Simulation summary

At the v2-sregTM level, AgCSe3 (R-3c) shows a DOS within ~0.2 eV of E$_F$ of 0.424 states/eV per atom.

According to r²SCAN, tetragonal BeCaO$_2$ (#122) (ε$_{biax}$ = +1% in the (001) plane) has an optical transition energy (median) of 10.07 eV, an E$_{strained}$ − E$_{unstrained}$ of 1.568 meV per atom and an average in-plane normal stress (+ tensile, − compressive) of 2.652 GPa.

At the PBEsol level, tetragonal VCu (#123) (at the lattice parameters of VRh) shows a DOS within ~0.2 eV of E$_F$ of 1.387 states/eV per atom, a ⟨v$_F$⟩ of 2.901 10⁵ m/s, an elastic modulus C$_{11}$ of 115.7 GPa, an elastic modulus C$_{12}$ of 129.3 GPa, an elastic modulus C$_{13}$ of 125.8 GPa and an elastic modulus C$_{33}$ of 193.8 GPa.

According to r²SCAN, Ba4Mg4AlGa3 (I4mm) has a unit-cell edge length a of 6.849 angstrom, a c lattice constant of 15.81 angstrom, a ρ of 3.953 g/cm^3, an average nearest-neighbour interatomic distance of 3.106 angstrom, a minimum first-shell distance around Mg of 2.858 angstrom and a longest center-to-vertex distance in the Mg coordination polyhedron of 2.905 angstrom.

At the r²SCAN level, monoclinic Pb$_5$Si$_4$C$_3$ (#6) shows a formation enthalpy of 0.65 eV per atom.

According to HSE06, GaBP2 (P3m1) (-1.6% biaxial strain in the (11-20) plane) has a computed direct band gap of 1.113 eV.

At the HSE06 level, trigonal CoNi$_4$Al$_5$ (#156) (at a pressure of 8 GPa) shows a computed bandgap energy of 0.00 eV.

At the DSH level, orthorhombic ScCl$_3$ (#59) (at the lattice parameters of YCl$_3$) shows a computed bandgap energy of 6.23 eV.

According to MACE-MPA-0 (machine-learned potential), orthorhombic PbSiCSn (#25) has a formation enthalpy of 0.57 eV per atom.

At the TM level, Hg3S2Se (P63mc) (at 2 GPa) shows a reflectivity at 589 nm of 27.42 %, a real part of the complex refractive index at 589 nm of 3.048, an Im(ñ) at 589 nm of 0.642, a real part of the complex refractive index at 193 nm of 1.956 and an Im(ñ) at 193 nm of 1.974.

According to WC, monoclinic Pb$_2$SiS$_4$ (#11) has an electron effective mass m* of 0.38 m0.

According to MS0, orthorhombic Cs$_2$CdTe$_2$ (#72) (remark: doubtful: it includes the strain energy of another functional's geometry) has a formation enthalpy of -0.99 eV per atom.

At the r²SCAN level, tetragonal Ti$_4$ZnRh (#129) (+1.5% uniaxial deformation along [110]) shows a volume per atom of 15.8 A^3/atom.

At the EAM (force field) level, rhombohedral Ta$_2$Mo$_5$ (#166) (ε$_{biax}$ = +1% in the (10-10) plane) shows a volume per atom of 16.4 A^3/atom.

According to PBEsol, CdMnSSe (Pmm2) (spins alternating (010) planes) has a net spin moment of 0.00 μB/atom.

According to r2SCAN+D3(BJ), monoclinic C$_{26}$H$_{12}$Br$_4$GaS$_{14}$ (#11) has a volume per atom of 15.8 A^3/atom. Measurements on it find a volume of 16.26 Å³/atom (298 K, diffraction).